[optB88-vdW] NbPd2 (Immm), -3% biaxial strain in the (100) plane: density of states within about 0.2 eV of the Fermi level = 0.609 states/eV per atom, mean Fermi velocity = 4.934 10⁵ m/s
[HSE06 hybrid DFT] Ga2Te5 (I4/m), +2.4% uniaxial strain along [001], other dimensions held: computed smallest direct gap = 1.709 eV; vs experimental value: Ga2Te5 (I4/m): smallest direct gap = 1.36 eV (film, optical absorption corrected for scattering)
[DFT (PBEsol)] CsAuF4 (Immm): static dielectric constant = 6.3
[DFT (PBEsol)] Ag₃AlZn₂ (Cmmm): volume = 15.4 Å³/atom
[r2SCAN meta-GGA] Ga₃GeIr₄ (P4/mmm), same cell size and shape as Co₄Ga₃Ge: computed band gap = 0.00 eV
[CAM-B3LYP] NaGaSi (P63/mmc): computed band gap = 2.81 eV
[r2SCAN meta-GGA] IrAg3 (Pm-3m): density = 13.12 g/cm³, mean distance to the nearest neighbour = 2.847 Å, lattice constant a = 4.027 Å, mean distance from the Ag site to its 12 nearest neighbours = 2.847 Å
[r2SCAN meta-GGA] Cd₂Cs₂Li₂Se₃Te (C2): hole mass (harmonic mean over directions) = 0.659 m_e, highest zone-centre vibration of the computed cell = 326.6 cm⁻¹, energy of mixing from CsLiCdTe2 and CsLiCdSe2 in the I-4m2 structure = 7.891 meV/atom
[SevenNet-l3i5 (machine-learned potential)] Co₃SiTa₈ (P422): shear modulus (Hill average) = 46.25 GPa, Young's modulus (Hill average) = 129.1 GPa, highest zone-centre vibration of the computed cell = 365.1 cm⁻¹, energy of mixing from Ta2Si and Ta2Co in the I4/mcm structure = -9.972 meV/atom, Poisson's ratio (Hill average) = 0.396, longitudinal speed of sound in a polycrystal = 4.310 km/s
[r2SCAN meta-GGA] BaPdSe2O6 (C2/c) (remark: without LO-TO splitting): highest zone-center phonon frequency = 843 cm-1
[DFT (PBEsol)] Si₃Sn (P3̄m1), same cell size and shape as GeSi₃: density of states within about 0.2 eV of the Fermi level = 0.142 states/eV per atom
[SCAN] CSi3 (P-6m2): density of states within about 0.2 eV of the Fermi level = 0.130 states/eV per atom
[DFT-LDA] Al₂MnS₂Se₂ (P1): volume = 21.7 Å³/atom
[r2SCAN+D3(BJ)-ATM] KS₂Sc (R3̄m): static dielectric constant = 12.6
[MACE-MPA-0 (machine-learned potential)] LaNi₂Y (Pm): highest zone-centre vibration of the computed cell = 154.9 cm⁻¹, energy of mixing from LaNi and YNi in the Cmcm structure = 10.75 meV/atom
[DFT (PBEsol)] HfIrRhSn (I4̄m2): lowest optical phonon at the zone centre (negative if imaginary) = 110.3 cm⁻¹